[HSE06] Ag16Bi3Ca4Sb (P-43m): volume per atom = 21.8 Å3/atom
[HSE12s] Cl2LiRb (100) (P4/nmm), 9.4 Å film: ionization energy = 7.55 eV
[HSE06] Al2SSe2 (100) (Imm2), 11.4 Å film: conduction band minimum below the vacuum level = 3.57 eV
[PBEsol] LaCu2 (I41/amd): volume per atom = 20.1 Å3/atom; vs measured: LaCu2 (P6/mmm): volume 20.76 Å³/atom (diffraction)
[r²SCAN] Ge6Mo9W (C2), Pb_Mo (6-fold site), 1 in 18: unit-cell parameter a = 11.00 Å, b-axis lattice constant = 9.795 Å, length of lattice vector c = 5.270 Å, average distance from the dopant site to its 6 nearest neighbors = 2.913 Å, change in average atomic volume = 3.943 %
[HSE06+D3(BJ)] PtSeTe (C2/m), substitutional vanadium impurity at the Pt site (next to 6 Se), 1 in 12: total magnetization of the cell = 2.041 Bohr magnetons, highest spin moment of any atom = 1.953 Bohr magnetons
[r²SCAN] BeGeN2, thin (110)-oriented layer, about 7 Å thick (on the ordered crystal's own axes), with Ca for the outermost Be: computed E_g = 1.19 eV
[HSE06] CuMo (P4/mmm), Nb_Mo, 1 in 16: energy of substitution = -0.35 eV
[r²SCAN] Ag4Al5Ca2 (Fmmm), Sn_Al (site 3 of 3), 1 in 15: near-Fermi-level density of states (DOS, window half-width ≈ 0.4 eV) = 0.300 states/eV per atom
[LDA] CoNiPtSi6 (P3m1): near-Fermi-level density of states (DOS, window half-width ≈ 0.4 eV) = 0.203 states/eV per atom
[PBEsol] BaCoO2 (10-10) (P3_121), 16.4 Å film: near-Fermi-level density of states (DOS, window half-width ≈ 0.2 eV) = 0.541 states/eV per atom, electron spin polarization in an energy window around E_F = -92.19 %, highest spin moment of any atom = 2.285 Bohr magnetons
[HISS] HfPV2 (100) (Cmcm), 8.3 Å film: E_vac − E_F = 3.29 eV
[PET-OMat-S (machine-learned potential)] ZnWO4 (P21/c), (010) surface, 7.0 Å film: surface energy = 0.57 J/m^2
[MACE-MPA-0 (machine-learned potential)] LaMn4Se8 (R-3m), Vac_Mn× (site 2 of 2), 26-atom cell, from the pure elements: E_f = 2.51 eV
[r²SCAN] BiInPd2Sb (C2/m): volume per atom = 22.7 Å3/atom
[r²SCAN+SOC] Si4Ti3Zr2 (010) (P2_1/c), 10.2 Å film: near-Fermi-level density of states (DOS, window half-width ≈ 0.2 eV) = 0.711 states/eV per atom
[PBEsol] Mo4Nb5Ru (101) (P4/mmm), 12.5 Å film: surface energy = 3.25 J/m^2
[PBEsol] Al2SiO5 (Pnnm), Cu substituting for Si, 1 in 4: total magnetization of the cell = 3 Bohr magnetons, highest spin moment of any atom = 1.032 Bohr magnetons
[MACE-MPA-0 (machine-learned potential)] Fe5Si3 (P6_3/mcm), Be_Si, 1 in 12: energy of substitution = 0.80 eV
[HSE12s] GaAlNAs (P2221), Se substituting for As, 1 in 8: near-Fermi-level density of states (DOS, window half-width ≈ 0.4 eV) = 0.058 states/eV per atom
[LDA+U] chalcopyrite copper gallium diselenide (110), 4.0 Å film (remark: doubtful: it includes the strain energy of another functional's geometry): surface energy = 0.50 J/m^2
[PBEsol] GeIn2NiO6 (R3): highest spin moment of any atom = 1.557 Bohr magnetons
[LDA] AlGe2InSr (P3m1), Tl_Al, 1 in 9 (remark: doubtful: it includes the strain energy of another functional's geometry): energy of substitution = 0.54 eV
[rev-vdW-DF2] PTaTi2 (Cmcm): near-Fermi-level density of states (DOS, window half-width ≈ 0.4 eV) = 0.716 states/eV per atom